DFT results

Q: What does r2SCAN give for orthorhombic AlAs$_{2}$BaLi (Fddd)?
A: The volumetric mass density is 4.52 g/cm3 and the E$_{coh}$ is 3.67 eV atom⁻¹.

Task: estimate the r2SCAN result for a (112)-oriented surface of PbSm2ZrO7 (P4_122).
Answer: surface energy 1.2 J m⁻²

Task: estimate the r²SCAN+rVV10 result for rhombohedral CdS$_{2}$Sn (R-3m).
Answer: shear modulus 29 GPa and Young's modulus E 76 GPa

Task: estimate the r2SCAN result for hexagonal CN$_{2}$Re$_{5}$Tc$_{2}$ (P-6m2).
Answer: shear modulus 230 GPa and Young's modulus E 579 GPa

Task: estimate the r²SCAN+rVV10 result for the (001) surface of Sm4(HO2)(SeO4)4(OH)3·4H2O (P1).
Answer: surface energy 0.3 J m⁻²

Task: estimate the HSE06 result for monoclinic B$_{4}$Gd$_{2}$MgO$_{10}$ (P2$_{1}$/c).
Answer: calculated energy band gap 6.8 eV

Task: estimate the r2SCAN result for NaSr2CoN3 (P21/m).
Answer: atomic volume 18 Å³/atom

Task: estimate the r²SCAN+U result for Ni2Mo3O12 (C2/c).
Answer: highest magnetic moment on any atom 1.02 Bohr magnetons, volume magnetization μ$_{0M}$ 0.00 T and E(lowest non-FM order) − E(FM) -2 meV per magnetic atom

Task: estimate the r2SCAN result for orthorhombic I$_{2}$In$_{2}$Pb$_{3}$Te$_{3}$ (Cmcm).
Answer: net magnetic moment μ 0.0 μB/atom

Q: What does r2SCAN give for rhombohedral Al$_{4}$Co$_{2}$FeMn (R-3m)?
A: The atomic volume is 12 Å³/atom.

Q: What does r2SCAN give for monoclinic Al$_{4}$Ge$_{3}$O$_{12}$ (C2/m)?
A: The volumetric mass density is 4.68 g/cm3, the E$_{compound}$ − E$_{competing}$ phases is 22 meV per atom and the E$_{coh}$ is 5.75 eV atom⁻¹.

Q: What does DD-RSH-CAM with spin-orbit coupling give for hexagonal actinium iodide (AcI$_{3}$) (P6$_{3}$/mmc)?
A: The calculated lowest direct band-to-band transition energy minus band gap in DD-RSH-CAM is 0.00 eV.

Task: estimate the r²SCAN+rVV10 result for K3NaMgCl6 (R-3c).
Answer: formation energy per atom -2.3 eV atom⁻¹

Task: estimate the r2SCAN result for the (012) orthorhombic N$_{2}$TaY surface (Pnma).
Answer: surface energy 1.9 J m⁻²

Task: estimate the r²SCAN+rVV10 result for Mg3W4Se4S4Cl6 (P3).
Answer: formation energy per atom -1.4 eV atom⁻¹

Q: What does r2SCAN give for cubic H$_{6}$RuSr$_{2}$ (Fm-3m)?
A: The atomic volume is 12 Å³/atom.
Experiment gives it a volume of 12.19 Å³/atom (diffraction).